Simulation summary

Within MACE-MPA-0 (machine-learned potential), trigonal ordered Si0.5Ge0.25Sn0.25 [P3m1, trigonal] (+0.5% uniaxial strain along [0001]) is found to have a V/N of 24.7 Å³/atom.

Within PBE, tetragonal Mo1 O8 Pb2 W1 [I-4, tetragonal] (+1.5% biaxial strain in the (100) plane) is found to have a lattice parameter c of 12.45 Å, a ρ_calc of 7.190 g/cm³, an average distance from each atom to its closest neighbor of 1.938 Å, a distance from tungsten to the closest atom in its first coordination shell of 1.805 Å, a longest W bond length in the first coordination shell of 1.811 Å and a strain along the (100) plane normal of -1.649 %. As measured, unstrained PbMo0.5W0.5O4 (alloy, tungstenian wulfenite (chillagite), I41/a) has a density of 7.5 g/cm³ (single crystal, natural mineral, specific gravity, W:Mo about 1:1).

Within LDA, KLaO2 [R-3m] is found to have a min. optical phonon freq. at Γ (imag. as negative) of 95.10 cm⁻¹.

A two-dimensional (2D) nanosheet of Ba3 Cl5 I1 was studied in RPBE (remark: doubtful), where its E_vac − E_VBM equals 6.84 eV.

Within r2SCAN, rhombohedral Al2 C3 Zr5 [R-3m, rhombohedral] (+1% biaxial strain in the (0001) plane, other dimensions held) is found to have an electronic DOS in a window of about ±0.2 eV centered on the Fermi energy of 0.247 states/eV per atom.

tetragonal Ba3 O9 Ta1 Ti2 [P4/mmm, tetragonal] was studied in revPBE, where its electronic DOS in a window of about ±0.4 eV centered on the Fermi energy equals 0.190 states/eV per atom and its highest spin moment of any atom equals 0.188 μ_B.

Within MACE-MPA-0 (machine-learned potential), BaCaHf2O6 [P4/mmm] is found to have a formation enthalpy of -3.46 eV/atom.

A two-dimensional (2D) nanosheet of ordered W0.75Mo0.25S2 (+2% uniaxial strain in its plane, at right angles to a shortest lattice vector) was studied in MACE-MPA-0 (machine-learned potential), where its E_strain equals 4.890 meV atom⁻¹ and its uniaxial stress (tension positive) equals 2.612 N/m.

Within PBE, trigonal ordered Cd0.5Zn0.5S [P3m1, trigonal] (+0.75% uniaxial strain along [1-100]) is found to have a me* of 0.14 m₀.

Within mBJ, rhombohedral Li2 O6 Sb1 Ta1 [R3, rhombohedral] is found to have a calculated electronic band gap of 4.54 eV.

trigonal Ga2 N3 Y1 [P-3m1, trigonal] was studied in r2SCAN (remark: without LO-TO splitting), where its highest Γ-point phonon frequency equals 637 cm⁻¹.

Within PBE, orthorhombic Si4 Ta1 Ti1 [Pmma, orthorhombic] is found to have a calculated electronic band gap of 0.00 eV.

Zn3Al2SnO8 [Cm] (on the lattice of Cd3Al2SnO8) was studied in r2SCAN, where its average distance from each atom to its closest neighbor equals 2.017 Å and its average Zn-site bond length (first coordination sphere) equals 2.151 Å.

Within PBE, L12 PdFe3 (no spin) is found to have an a-axis length of 3.584 Å, a ρ_calc of 9.883 g/cm³ and an average distance from each atom to its closest neighbor of 2.534 Å. As measured, PdFe3 (Pm-3m) has a = 3.818 Å (diffraction).

orthorhombic Br4 Tl1 Y1 [Cmmm, orthorhombic] was studied in HSE06@PBE, where its calculated electronic band gap equals 3.93 eV.

Within rigid-ion Morse (force field), monoclinic ordered Ge0.25Si0.75O2 [C2/m, monoclinic] (-1% biaxial strain in the (100) plane) is found to have a V/N of 8.5 Å³/atom.

Within PBE, orthorhombic Ge2 Mo1 Si2 W1 [Amm2, orthorhombic] is found to have an a-axis length of 4.642 Å, a b-axis length of 4.647 Å, a lattice parameter c of 8.075 Å, a ρ_calc of 9.177 g/cm³, an average distance from each atom to its closest neighbor of 2.648 Å and a distance from molybdenum to the closest atom in its first coordination shell of 2.651 Å.

Within MACE-MPA-0 (machine-learned potential), monoclinic S8 Sn2 V1 W1 [C2/m, monoclinic] is found to have a polycrystalline shear modulus in the Voigt-Reuss-Hill approximation of 24.15 GPa and a Young's modulus (Voigt–Reuss–Hill average) of 59.92 GPa.

cubic Al1 Ge1 Ni2 [Fm-3m, cubic] (on the lattice of Ni2MnGe) was studied in PBE, where its average distance from each atom to its closest neighbor equals 2.514 Å and its average Al-site bond length (8 nearest neighbors) equals 2.514 Å.

Within PBE, monoclinic Ge2 Ni3 Pt1 Si2 [Pm, monoclinic] (+0.5% biaxial strain in the (100) plane) is found to have an a-axis length of 5.402 Å, a b-axis length of 3.486 Å, a lattice parameter c of 5.889 Å, a ρ_calc of 8.573 g/cm³, an average distance from each atom to its closest neighbor of 2.366 Å and a distance from platinum to the closest atom in its first coordination shell of 2.475 Å.

monoclinic C8 Hf1 Si7 [Pm, monoclinic] was studied in GFN1-xTB (tight binding) (remark: doubtful), where its me* equals 3.79 m₀.

Within MACE-MPA-0 (machine-learned potential), trigonal Co1 Rh1 [P3m1, trigonal] is found to have a V/N of 12.9 Å³/atom.

Within PBE, Al1 As1 (+0.5% biaxial strain in the (001) plane) (remark: doubtful: the result may have an error that comes from the set-up or the analysis) is found to have a me* of 0.34 m₀. In experiments on unstrained Al1 As1 (F-43m), the electron mass is 0.71 m_e (low temperature).

Within LAK, orthorhombic La1 Na1 O6 Zr2 [Pmma, orthorhombic] is found to have a me* of 0.79 m₀.

spinel CdCr2S4 (-1% biaxial strain in the (001) plane) was studied in PBE (remark: without LO-TO splitting), where its highest Γ-point phonon frequency equals 371 cm⁻¹. Experiment gives unstrained CdCr2S4 (cubic spinel, Fd-3m) a highest zone-centre phonon of 396 cm⁻¹ (single crystal, Raman scattering).

Within PBEsol, monoclinic Ga1 In1 P1 Sb1 [Pm, monoclinic] (-2.25% uniaxial strain along [100], other dimensions held) is found to have an average distance from each atom to its closest neighbor of 2.487 Å, a distance from antimony to the closest atom in its first coordination shell of 2.582 Å and a longest Sb bond length in the first coordination shell of 2.746 Å.

orthorhombic Co1 Fe1 Ni1 Pd1 [Pmmm, orthorhombic] (+2.4% shear strain between [001] and [100]) was studied in PET-OMat-S (machine-learned potential), where its E_strain equals 2.493 meV atom⁻¹ and its shearing stress equals 2.707 GPa.

Within GLLB-SC, hexagonal ordered Hg0.5Zn0.5S [P6_3mc, hexagonal] is found to have a reciprocal of the direction-averaged inverse hole effective mass of 0.313 m₀.

rhombohedral N2 Na1 Nb1 [R-3m, rhombohedral] (+2% uniaxial strain along [1-100], other dimensions held) was studied in optB88-vdW, where its calculated electronic band gap equals 0.92 eV.

Within LDA, monoclinic C3 Hf2 Ta1 [C2/m, monoclinic] (C2/m order with 44% unlike pairs) is found to have a calculated electronic band gap of 0.00 eV.

SiGe3 [P-6m2] was studied in GFN1-xTB (tight binding) (remark: without LO-TO splitting), where its highest Γ-point phonon frequency equals 370 cm⁻¹.

Within PBEsol, orthorhombic CaCl2 [Pnnm] (+2% biaxial strain in the (100) plane) is found to have an a-axis length of 6.026 Å, a b-axis length of 6.530 Å, a lattice parameter c of 4.208 Å, a ρ_calc of 2.226 g/cm³, an average distance from each atom to its closest neighbor of 2.726 Å and a distance from chlorine to the closest atom in its first coordination shell of 2.726 Å. As measured, CaCl2 (Pnnm) has a = 6.261, b = 6.429, c = 4.167 Å (298 K, X-ray powder diffraction, on the paper's own axes). As measured, unstrained CaCl2 (Pnnm) has a density of 2.15 g/cm³ (given as specific gravity).